Computed values

Compound  Symmetry  expt.  Method  Enthalpy of formation [eV/atom]
orthorhombic BaCO3  Pnma  formation enthalpy = -1219 kJ/mol, or -2.527 eV/atom (witherite, 298 K)  DFT (PBEsol)  -2.36
Pb3 Y5  P6_3/mcm  formation enthalpy = -518.4 kJ/mol (high-temperature direct synthesis calorimetry)  RPBE  -0.57
KAg11V4O16  Pbca  -  r2SCAN0  -1.38
theta-Fe4Al13  C2/m  -  optB88-vdW  -0.35